With DFT (PBEsol), we obtain for MgScPdIn (F$\bar{4}$3m, No. 216) an E$_{form}$ of -0.56 eV atom⁻¹. With BEEF-vdW, we obtain for HfSn2 (I4/mmm) (on the lattice of NbSn2) an in-plane ρ$_{0}$ × λ (⊥ c) of 8.995 10⁻¹⁶ Ω m² and a ρλ along the c-axis of 9.108 10⁻¹⁶ Ω m². With DFT (PBEsol), we obtain for NiPd$_{2}$Pt$_{3}$Sb$_{6}$ (R$\bar{3}$, No. 148) a K$_{0}$ of 131 GPa. Calculations on Heusler MnCo$_{2}$Sn (ε_[110] = -1.5%, uniaxial) with DFT-LDA yield a computed E$_{g}$ of 0.00 eV. Calculations on LiCuAl$_{2}$Te$_{4}$ (I$\bar{4}$, No. 82) with DFT (PBEsol) yield an ε(0) of 9.9. Calculations on LiIn$_{2}$PS$_{2}$ (I$\bar{4}$m2, No. 119) with DFT (PBEsol) yield a K$_{0}$ of 46 GPa. With HSE06 hybrid DFT, we obtain for TiNi$_{2}$Si$_{2}$ (Fmmm, No. 69) a computed E$_{g}$ of 0.00 eV. With MACE-MPA-0 (machine-learned potential), we obtain for HfTaAl (Ima2) (remark: doubtful: it relaxed to a cell whose proportions differ from the given one's by over 8%) a mean atomic volume of 18.8 A^3/atom. Calculations on AlGa3O4 (C2) with DFT (PBEsol) yield a mean atomic volume of 13.2 A^3/atom. With DFT (PBEsol), we obtain for SrYPtGa (Amm2, No. 38) an electronic density of states near the Fermi level (within about 0.2 eV) of 0.705 states/eV per atom, an average Fermi velocity of 3.241 10⁵ m/s, a G$_{H}$ of 21.51 GPa, a Young's modulus (Voigt–Reuss–Hill average) of 56.94 GPa, a polarization-averaged intraband plasma energy of 3.044 eV and a product of resistivity and electron mean free path, averaged over directions of 21.33 10⁻¹⁶ Ω m². Calculations on Y$_{2}$ZnAl (P4/mmm, No. 123) with r2SCAN meta-GGA yield a ρ$_{calc}$ of 4.871 g/cm³, an average nearest-neighbor distance ⟨d$_{NN}$⟩ of 3.092 angstrom, a lattice constant a of 3.560 angstrom, a unit cell dimension c of 7.270 angstrom and a shortest interatomic distance involving Zn of 3.080 angstrom. In experiments on AgCNS (C2/c), the band gap is 3.4 eV (powder, nanostructure, diffuse reflectance). Calculations on AgCNS (Pnnm, No. 58) (-1.5% (001) biaxial strain) with DFT-LDA yield a computed E$_{g}$ of 1.99 eV. With r2SCAN meta-GGA, we obtain for Hf$_{2}$Ti$_{2}$N$_{3}$ (I4/mmm, No. 139) a mean atomic volume of 12.1 A^3/atom. With optB86b-vdW, we obtain for LiLu$_{2}$NbO$_{6}$ (R3, No. 146) a computed smallest direct gap of 3.748 eV. Experiment gives unstrained ZnS (F-43m) a highest zone-centre phonon of 276.9 cm⁻¹ (inelastic neutron scattering at room temperature). With PET-OMAD-S+D3(BJ) (machine-learned potential), we obtain for ZnS (zinc(II) sulfide) (P3m1, No. 156) (-1.5% (10$\bar{1}$0) biaxial strain) (remark: without LO-TO splitting) a highest Γ-point phonon frequency of 363 cm^-1. Calculations on FeNi$_{5}$ (Cmmm, No. 65) with HSE06 hybrid DFT yield a lowest optical-branch frequency at the BZ center (negative for an imaginary mode) of -204.5 cm^-1. Calculations on GaScInN3 (Imm2) with DFT (PBEsol) yield a mean atomic volume of 11.1 A^3/atom. Calculations on TiZn$_{5}$ (P2/m, No. 10) with HSE06 hybrid DFT yield an electronic density of states near the Fermi level (within about 0.4 eV) of 0.381 states/eV per atom. Calculations on Sr$_{3}$AsP (Pmmn, No. 59) with GW (G₀W₀@r2SCAN) yield a computed E$_{g}$ of 1.65 eV. In the lab, unstrained MoTe2 (phase not stated) shows a band gap of 1.0 eV (bulk). With WC, we obtain for MoTe$_{2}$ (molybdenum(IV) telluride) (P$\bar{6}$m2, No. 187) (+1% (0001) biaxial strain) a computed E$_{g}$ of 0.98 eV. With DFT (PBEsol), we obtain for MnZn$_{5}$ (Cmmm, No. 65) a K$_{0}$ of 107 GPa. With r2SCAN+SOC, we obtain for In5N2PSb2 (Imm2) (remark: doubtful: it includes the strain energy of another functional's geometry) an E$_{form}$ of 0.02 eV atom⁻¹. With HSE12s, we obtain for BaCaAuP (F$\bar{4}$3m, No. 216) a computed smallest direct gap of 1.282 eV. Calculations on LuGeBi (Cmcm, No. 63) (same cell size and shape as YGeBi) with DFT (PBEsol) yield an average nearest-neighbor distance ⟨d$_{NN}$⟩ of 2.934 angstrom and a ⟨d$_{NN}$⟩ (Lu site, 12-fold coordination) of 3.281 angstrom.